DFT results

formula	space group	system	experiment	method	remark	result
CaLaNiCu	Amm2	ε_[001] = -1.5%, uniaxial	-	r2SCAN	without LO-TO splitting	ω_max(Γ) 178 cm-1
Nb5Cr	Cmmm	P = 20 GPa	-	WC	-	electronic DOS in a window of about ±0.2 eV centered on the Fermi energy 1.144 states/eV per atom
Hf2NiAu	P4mm	-	-	r2SCAN-L	doubtful: it includes the strain energy of another functional's geometry	enthalpy of formation -0.39 eV per atom
LuIr4Au	F-43m	in the LuNi4Au lattice	-	vdW-DF	-	electronic DOS in a window of about ±0.2 eV centered on the Fermi energy 0.851 states/eV per atom
Ga4AlBN6	R3	+2% uniaxial strain along [0001]	-	PBEsol	without LO-TO splitting	ω_max(Γ) 762 cm-1
TiRuGa	P-62m	-	-	PET-OMat-S (machine-learned potential)	-	enthalpy of formation -0.52 eV per atom
BaAu2Sn2	I4/mmm	-	BaAu2Sn2 (P4/nmm): volume = 25.76 Å³/atom (273 K, diffraction)	SOGGA	-	V/N 25.3 Å^3/atom
BaSrScSbO6	F-43m	-	-	vdW-DF3-opt1	-	calculated band gap Eg 3.52 eV